Calculated properties

formula; space group; case; functional; remark; result; experiment
Mg2SiO4; Cmc21; Co substituting for Mg (4-fold site), 1 in 12; DD-RSH-CAM; -; "computed widest gap in the density of states around EF 8.500 eV; computed HOMO-LUMO gap 8.500 eV; total spin magnetic moment of the cell 3 Bohr magnetons; largest on-site spin moment 2.785 Bohr magnetons"; undoped Mg2SiO4 (forsterite, Pnma): band gap 7.8 eV
Fr3LuF6; No. 87; neutral interstitial lutetium (Lu_i), 30-atom simulation cell; N12; doubtful: the moment doesn't fit the electron count, so bands are partly filled on this k-mesh; "computed widest gap in the density of states around EF 4.707 eV; computed HOMO-LUMO gap 0.000 eV"; -
SrMgH4; Cmc21; -; HSE06; -; "computed widest gap in the density of states around EF 3.712 eV; computed HOMO-LUMO gap 3.712 eV"; -
Cd5ZnS4Se2; No. 156; -; DD-RSH-CAM; -; "computed widest gap in the density of states around EF 1.961 eV; computed HOMO-LUMO gap 1.961 eV"; -
ordered Sn0.125Si0.875C; No. 5; germanium substitutional on carbon (Ge_C) (site 1 of 4), substitution level 1/24; HSE06; doubtful: the cell isn't fully relaxed; "computed widest gap in the density of states around EF 1.605 eV; computed HOMO-LUMO gap 1.605 eV"; -
InAl7P2As6; Pm; neutral As interstitial, 32-atom cell; r²SCAN+D4; -; "computed widest gap in the density of states around EF 0.523 eV; computed HOMO-LUMO gap 0.000 eV"; -
BaPd2S4; No. 11; -; DD-RSH-CAM; -; "computed widest gap in the density of states around EF 1.940 eV; computed HOMO-LUMO gap 1.940 eV"; -
B6P5Sb; No. 8; -; PBEsol+D3; -; "computed widest gap in the density of states around EF 0.467 eV; computed HOMO-LUMO gap 0.467 eV"; -
ordered SnS1.6Se0.4; No. 164; neutral selenium on the sulfur site (Se_S) (site 1 of 4), 45-atom simulation cell; SCAN+rVV10; -; "computed widest gap in the density of states around EF 1.071 eV; computed HOMO-LUMO gap 1.071 eV"; undoped SnS1.6Se0.4 (alloy, P-3m1): band gap 1.9 eV (300 K, piezoreflectance)
orthorhombic AgAlO2; -; sodium substitutional on silver (Na_Ag), substitution level 1/8; r2SCAN; -; "computed widest gap in the density of states around EF 1.435 eV; computed HOMO-LUMO gap 1.435 eV"; undoped AgAlO2 (orthorhombic β, Pna21): band gap 2.95 eV
HgB2SnO6; No. 148; neutral boron-site vacancy (V_B), 40-atom simulation cell; HSE06; doubtful; computed widest gap in the density of states around EF 1.998 eV; -
YScN2; Pmm2; -; r²SCAN+D3(BJ); -; "computed widest gap in the density of states around EF 0.479 eV; computed HOMO-LUMO gap 0.479 eV"; -
m-LaNbO4; -; indium substitutional on niobium (In_Nb), substitution level 1/4; r²SCAN50; doubtful; computed widest gap in the density of states around EF 6.174 eV; LaNbO4 (C2/c): optical gap 4.35 eV (from a fit that allows for excitons, at an unstated temperature, by diffuse reflectance, on a powder)
orthorhombic perovskite ScAlO3; -; tellurium substitutional on aluminum (Te_Al), substitution level 1/8; HSE06; -; "computed widest gap in the density of states around EF 1.670 eV; computed HOMO-LUMO gap 1.613 eV; total spin magnetic moment of the cell 1 Bohr magnetons; largest on-site spin moment 0.188 Bohr magnetons"; -
M-YTaO4; No. 15; aluminum substitutional on tantalum (Al_Ta), substitution level 1/4; PBEsol; -; "computed widest gap in the density of states around EF 3.914 eV; computed HOMO-LUMO gap 0.000 eV"; undoped YTaO4 (C2/c): band gap 5.0 eV (transmittance)
wurtzite BP; No. 186; silicon substitutional on phosphorus (Si_P), substitution level 1/18; GFN1-xTB (tight binding); -; "computed widest gap in the density of states around EF 2.394 eV; computed HOMO-LUMO gap 0.000 eV"; undoped BP (F-43m): band gap 2.0 eV (300 K)
wurtz-stannite Cu2ZnSiS4; -; rhenium substitutional on silicon (Re_Si), substitution level 1/4; HSE06; -; "computed widest gap in the density of states around EF 1.213 eV; computed HOMO-LUMO gap 1.213 eV; total spin magnetic moment of the cell 1 Bohr magnetons; largest on-site spin moment 0.545 Bohr magnetons"; undoped Cu2ZnSiS4 (orthorhombic, wurtzite-derived, Pmn21): band gap 3.04 eV
NaSr3TaO6; R-3c; neutral Ta-on-Na antisite, 44-atom cell; PBEsol; -; "computed widest gap in the density of states around EF 2.615 eV; computed HOMO-LUMO gap 0.354 eV"; -
In6Al2P5As3; No. 1; neutral indium-site vacancy (V_In) (site 2 of 6), 32-atom simulation cell; sX-LDA; -; "computed widest gap in the density of states around EF 0.494 eV; computed HOMO-LUMO gap 0.000 eV"; -
YPS; No. 62; antimony substitutional on sulfur (Sb_S) (site 2 of 2), substitution level 1/16; HSE06; -; "computed widest gap in the density of states around EF 0.343 eV; computed HOMO-LUMO gap 0.000 eV"; -
PdSi3P4; No. 121; germanium substitutional on silicon (Ge_Si) (site 2 of 2), substitution level 1/12; LDA; -; "computed widest gap in the density of states around EF 0.297 eV; computed HOMO-LUMO gap 0.297 eV"; -
RbCaCl3; No. 161; neutral calcium-site vacancy (V_Ca), 40-atom simulation cell; HSE06; -; "computed widest gap in the density of states around EF 6.044 eV; computed HOMO-LUMO gap 0.000 eV; total spin magnetic moment of the cell 2 Bohr magnetons; largest on-site spin moment 0.274 Bohr magnetons"; -
wolframite-type InNbO4; -; phosphorus substitutional on indium (P_In), substitution level 1/4; LDA; -; "computed widest gap in the density of states around EF 1.475 eV; computed HOMO-LUMO gap 1.475 eV"; -
In7P5Sb2; No. 1; neutral interstitial hydrogen atom (H_i), 28-atom simulation cell; HSE06; -; "computed widest gap in the density of states around EF 0.523 eV; computed HOMO-LUMO gap 0.000 eV"; -
Sc5In3N8; Fmm2; neutral Sc vacancy (site 4 of 4), 32-atom cell; HSE06; -; "computed widest gap in the density of states around EF 2.150 eV; computed HOMO-LUMO gap 0.000 eV; total spin magnetic moment of the cell 3 Bohr magnetons; largest on-site spin moment 0.324 Bohr magnetons"; -
Eu2H3Cl; No. 164; -; HSE06; -; "computed widest gap in the density of states around EF 1.447 eV; computed HOMO-LUMO gap 1.447 eV; largest on-site spin moment 6.813 Bohr magnetons"; -
CaHfN2; No. 166; -; TASK; -; "computed widest gap in the density of states around EF 1.471 eV; computed HOMO-LUMO gap 1.471 eV"; -
BaZrO3; No. 140; bismuth substitutional on zirconium (Bi_Zr), substitution level 1/8; HSE06; doubtful; "computed widest gap in the density of states around EF 1.605 eV; total spin magnetic moment of the cell 0.500 Bohr magnetons; largest on-site spin moment 0.093 Bohr magnetons"; undoped BaZrO3 (cubic perovskite, Pm-3m): band gap 5.3 eV
SrHfO3; No. 167; neutral hafnium on the strontium site (Hf_Sr), 40-atom simulation cell; LDA; -; "computed widest gap in the density of states around EF 3.148 eV; computed HOMO-LUMO gap 0.807 eV"; undoped SrHfO3 (cubic perovskite, Pm-3m): band gap 6.1 eV
FrNbOBr4; C2; neutral Br vacancy (site 1 of 2), 35-atom cell; r2SCAN; -; "computed widest gap in the density of states around EF 2.074 eV; computed HOMO-LUMO gap 0.035 eV"; -
ε-In2S3; -; -; RS-DDH; -; "computed widest gap in the density of states around EF 1.383 eV; computed HOMO-LUMO gap 1.383 eV"; In2S3 (β, I41/amd): band gap 2.0 eV
SnGeSeTe; No. 156; phosphorus substitutional on selenium (P_Se) (site 2 of 3), substitution level 1/9; TM; -; "computed widest gap in the density of states around EF 0.327 eV; computed HOMO-LUMO gap 0.000 eV"; -